DFT results

Calculations on B<sub>12</sub>PbGe (P4/mmm) with PET-MAD-S 1.6 (machine-learned potential) yield a cell volume per atom of 10.2 Å³ per atom.

With GFN1-xTB (tight binding), we obtain for Ga3AlO6 (R-3) a cell volume per atom of 10.3 Å³ per atom.

With r2SCAN+rVV10, we obtain for a two-dimensional structure of GeSc<sub>2</sub>Se<sub>4</sub> (biaxial strain ε<sub>∥</sub> = +0.75%) (remark: doubtful) an electron affinity (EA) of 4.96 eV.

With PBE+U, we obtain for a two-dimensional structure of FeGaO<sub>2</sub>Br<sub>2</sub> (with the lattice vectors of FeGaO<sub>2</sub>Cl<sub>2</sub>) a maximum local spin moment of 4.084 μ_B.

Calculations on Co (Fm-3m) with DFT (LDA) yield a stiffness matrix element C12 of 215.9 GPa, a stiffness matrix element C44 of 179.0 GPa, a maximum local spin moment of 1.519 μ_B, an orientationally averaged unscreened plasma frequency of 7.435 eV, a direction-averaged ρλ of 4.365 10⁻¹⁶ Ω m² and a VRH Poisson's ratio of 0.296. In experiments on it, the C12 is 160 GPa (298 K), the C44 is 92 GPa (298 K) and the Poisson's ratio is 0.337 (β (fcc), 298 K). In experiments on Co (P63/mmc), the plasma energy is 3.97 eV (Drude fit by eye to infrared optical constants) and the product of resistivity and mean free path is 12.2 10⁻¹⁶ Ω m² (film, by Fuchs' model, Fuchs-Sondheimer fit of resistivity against thickness). In experiments on Co (cubic close-packed (fcc), nanocrystalline, Fm-3m), the ordered moment is 1.8 μB (film, 21.6 nm, for Co, 300 K, SQUID magnetometry).

With DFT (PBEsol), we obtain for a two-dimensional structure of GaBCO (remark: doubtful) an electron affinity (EA) of 4.68 eV.

With DFT (PBEsol), we obtain for ordered Ba<sub>0.5</sub>Sr<sub>0.5</sub>NbO<sub>3</sub> (P4/mmm) (shear strain of +6.75% between the [110] and [001] directions) a theoretical bandgap energy of 0.00 eV.

Calculations on PtNi<sub>3</sub>Si<sub>4</sub> (Pmc2<sub>1</sub>) (+2% strain along [100], no Poisson relaxation) with DFT (PBE) yield an electronic density of states near the Fermi level (within about 0.4 eV) of 0.278 states/eV per atom and a uniaxial stress (tension positive) of 4.128 GPa.